Computed values

When tetragonal In2AlAs2Sb [I-4m2] is calculated with DFT (r2SCAN) (remark: without LO-TO splitting), the highest Γ-point phonon frequency is 331 cm^-1.

We ran MACE-MPA-0 (machine-learned potential) on GeZrSi2O8 [I-4] (remark: without LO-TO splitting) and found that its highest Γ-point phonon frequency is 896 cm^-1.

When tetragonal Bi2Cd [I4/mmm] is calculated with PBE+D3(BJ) (remark: without LO-TO splitting), the highest Γ-point phonon frequency is 99 cm^-1.

We ran PET-OMAD-S (machine-learned potential) on Ag3Cu3NAs [Pmmm] (remark: without LO-TO splitting) and found that its highest Γ-point phonon frequency is 866 cm^-1.

We ran DFT-LDA on orthorhombic AgNiF4 [Cmmm] (remark: without LO-TO splitting) and found that its highest Γ-point phonon frequency is 578 cm^-1.

When orthorhombic ordered Sn0.5Si0.5O2 [Cmmm] (at 2 GPa) is calculated with rigid-ion Morse (force field) (remark: without LO-TO splitting), the highest Γ-point phonon frequency is 949 cm^-1.

When trigonal mercury oxide [P3_221] (ε_biax = -0.75% in the (0001) plane) is calculated with DFT-LDA (remark: without LO-TO splitting), the highest Γ-point phonon frequency is 564 cm^-1.

When V3Cr3Ga2 [Pmm2] is calculated with PET-OMat-S (machine-learned potential) (remark: without LO-TO splitting), the highest Γ-point phonon frequency is 289 cm^-1.

When epsilon-InSe [P-6m2] (-2% biaxial strain in the (0001) plane) is calculated with PBE+D3(BJ) (remark: without LO-TO splitting), the highest Γ-point phonon frequency is 232 cm^-1. In the lab, unstrained InSe (P-6m2) shows a highest zone-centre phonon of 226 cm⁻¹ (Raman scattering).

When tetragonal Li6ZnO4 [P4_2/nmc] (ε_biax = +0.5% in the (001) plane) is calculated with rigid-ion Morse (force field) (remark: without LO-TO splitting), the highest Γ-point phonon frequency is 730 cm^-1.

When monoclinic AgCuAl3 [P2/m] is calculated with PET-OMat-S (machine-learned potential) (remark: without LO-TO splitting), the highest Γ-point phonon frequency is 323 cm^-1.

We ran PET-OMat-S (machine-learned potential) on tetragonal Fe2CoNi [P4/mmm] (remark: doubtful: it relaxed to a cell whose proportions differ from the given one's by over 8%; without LO-TO splitting) and found that its highest Γ-point phonon frequency is 293 cm^-1.

When monoclinic InGa2AlSb4 [Cm] is calculated with DFT (PBE) (remark: without LO-TO splitting), the highest Γ-point phonon frequency is 301 cm^-1.

When C15 ZrZn2 [Fd-3m] (at 7.5 GPa) is calculated with MACE-MPA-0 (machine-learned potential) (remark: without LO-TO splitting), the highest Γ-point phonon frequency is 259 cm^-1.

We ran PET-OMat-S (machine-learned potential) on monoclinic CdCuW2O8 [P2] (remark: without LO-TO splitting) and found that its highest Γ-point phonon frequency is 830 cm^-1.

We ran DFT (PBEsol) on rhombohedral lithium hexafluoroarsenate(V) [R-3] (lattice fixed to that of LiPF6) (remark: without LO-TO splitting) and found that its highest Γ-point phonon frequency is 674 cm^-1. Measurements on unstrained LiAsF6 (R-3) find a highest zone-centre phonon of 712 cm⁻¹ (powder, infrared absorption).

When hexagonal CeIr5 [P6/mmm] is calculated with MACE-MPA-0 (machine-learned potential) (remark: without LO-TO splitting), the highest Γ-point phonon frequency is 189 cm^-1.

When monoclinic WMo3S5Se3 [Pm] (+3% strain along the [010] axis, no transverse cell relaxation) is calculated with PBE+D3(BJ) (remark: without LO-TO splitting), the highest Γ-point phonon frequency is 431 cm^-1.

When a nanosheet of CaH2O2 (biaxial strain ε_∥ = -3%) is calculated with DFT (PBE) (remark: without LO-TO splitting), the highest Γ-point phonon frequency is 3815 cm^-1.

We ran MACE-MPA-0 (machine-learned potential) on monoclinic CoAgCu2 [P2] (remark: without LO-TO splitting) and found that its highest Γ-point phonon frequency is 242 cm^-1.

We ran DFT (PBEsol) on trigonal CaMg2Bi2 [P-3m1] (remark: without LO-TO splitting) and found that its highest Γ-point phonon frequency is 234 cm^-1.

We ran DFT (PBEsol) on orthorhombic PbBe4SSe4 [Imm2] (remark: without LO-TO splitting) and found that its highest Γ-point phonon frequency is 583 cm^-1.

We ran GFN1-xTB (tight binding) on rhombohedral Al7PAs6 [R3] (remark: without LO-TO splitting) and found that its highest Γ-point phonon frequency is 405 cm^-1.

We ran spline MEAM (force field) on lonsdaleite elemental silicon ((10-10) plane strained biaxially by +1%, remaining dimensions unchanged) (remark: without LO-TO splitting) and found that its highest Γ-point phonon frequency is 481 cm^-1. In the lab, unstrained Si (4-layer polytype, P63/mmc) shows a highest zone-centre phonon of 516 cm⁻¹ (powder, Raman at room temperature).

We ran SevenNet-0 (machine-learned potential) on rhombohedral ordered Ti0.5Hf0.5C [R3m] (remark: without LO-TO splitting) and found that its highest Γ-point phonon frequency is 610 cm^-1.

We ran SevenNet-l3i5 (machine-learned potential) on rhombohedral LiDy4ReCd2 [R-3m] (remark: without LO-TO splitting) and found that its highest Γ-point phonon frequency is 254 cm^-1.

When hexagonal ScTi6Ta [P-6m2] is calculated with PET-OMAD-S (machine-learned potential) (remark: without LO-TO splitting), the highest Γ-point phonon frequency is 254 cm^-1.

When a nanosheet of molybdenum(IV) telluride (biaxial strain ε_∥ = +0.5%) is calculated with DFT (PBEsol) (remark: without LO-TO splitting), the highest Γ-point phonon frequency is 296 cm^-1.

We ran DFT-LDA on orthorhombic stannous oxide [Pmn2_1] (remark: without LO-TO splitting) and found that its highest Γ-point phonon frequency is 473 cm^-1.

We ran PET-MAD-S 1.6 (machine-learned potential) on tetragonal ZrSi5N8 [I-4] (remark: without LO-TO splitting) and found that its highest Γ-point phonon frequency is 990 cm^-1.

When L12 TiCo3 [Pm-3m] is calculated with DFT (PBEsol) (remark: without LO-TO splitting), the highest Γ-point phonon frequency is 296 cm^-1.

We ran PET-OMat-S (machine-learned potential) on Ca6BiSbN2 [Fm-3m] (remark: without LO-TO splitting) and found that its highest Γ-point phonon frequency is 404 cm^-1.